intermetallic Ir$_{12}$Co$_2$Ni (#87) | MACE-MPA-0 (machine-learned potential) | volume: 13.8 Å³/atom
intermetallic Y$_2$Pt$_3$Pd$_3$ (#47), (001) biaxial strain, ε = +2% | DFT (r2SCAN) | volume: 17.5 Å³/atom
intermetallic Sr$_2$PtAl (#160), (0001) biaxial strain, ε = +1.2% | DFT-PBEsol | volume: 33.2 Å³/atom
lead bismuth oxide Pb$_7$Bi$_3$O$_2$ (#139) | DFT-PBEsol | volume: 27.5 Å³/atom
hafnium zirconium selenide HfZrSe$_{10}$ (#38) | HSE06+D3(BJ) | volume: 24.5 Å³/atom
lithium scandium bismuth oxide LiSc$_2$BiO$_6$ (#146), R3-type order, 100% pairs of dissimilar atoms | DFT (r2SCAN) | volume: 12.1 Å³/atom
cobalt nickel tungsten phosphide CoNiW$_2$P$_4$ (#164), 3 GPa | PET-OMat-S (machine-learned potential) | volume: 13.2 Å³/atom
aluminum titanium oxide Al$_2$Ti$_2$O$_7$ (#15), 6 GPa | TM | volume: 11.1 Å³/atom
L10 NiPt (#123), (100) biaxial strain, ε = +1.2% | PET-OMat-S (machine-learned potential) | volume: 13.5 Å³/atom
silicon(IV) selenide (SiSe$_2$) (#14) | HSE06+D3 | volume: 28.5 Å³/atom; vs observed: SiSe2 (Ibam): volume 28.25 Å³/atom (diffraction)
intermetallic Ta$_5$Ir$_4$Pd (#123) | DFT (r2SCAN) | volume: 16.0 Å³/atom
ruthenium tungsten oxide RuWO$_5$ (#38), (100) biaxial strain, ε = +0.75% | DFT-PBEsol | volume: 13.0 Å³/atom
As$_2$SSe$_2$ (#12), 1 GPa | vdW-DF-cx | volume: 22.6 Å³/atom
intermetallic Ni$_2$Au (#164) | DFT (LDA) | volume: 12.7 Å³/atom
zincblende magnesium monosulfide | r2SCAN+D4 | volume: 22.5 Å³/atom; vs observed: MgS (Fm-3m): volume 17.61 Å³/atom (diffraction)
intermetallic TaNb$_9$ (#123), (001) biaxial strain, ε = +2% | MACE-MPA-0 (machine-learned potential) | volume: 18.6 Å³/atom
calcium pyroniobate (Ca$_2$Nb$_2$O$_7$) (#4) | DFT-PBEsol | volume: 12.6 Å³/atom; vs observed: volume 12.75 Å³/atom (diffraction)
intermetallic LaSrZn$_2$Sn$_2$ (#164) | DFT-PBEsol | volume: 26.4 Å³/atom
intermetallic TiCuFeAl (#216) | DFT (r2SCAN) | volume: 12.7 Å³/atom
intermetallic Ti$_2$Ir$_3$Ni$_2$Al$_3$ (#99) | DFT-PBEsol | volume: 13.3 Å³/atom
In4AlAs5 (Cm), +0.75% biaxial strain in the (100) plane | hybrid DFT (HSE06) | volume: 27.4 Å³/atom
Ba$_3$ZrTiRuO$_9$ (#38) | DFT (r2SCAN) | volume: 13.5 Å³/atom
rubidium potassium mercury phosphide Rb$_2$K$_2$HgP$_2$ (#166) | DFT (r2SCAN) | volume: 38.0 Å³/atom
Na2Ga2SeTe3 (Fmm2) | PET-MAD-S 1.6 (machine-learned potential) | volume: 27.6 Å³/atom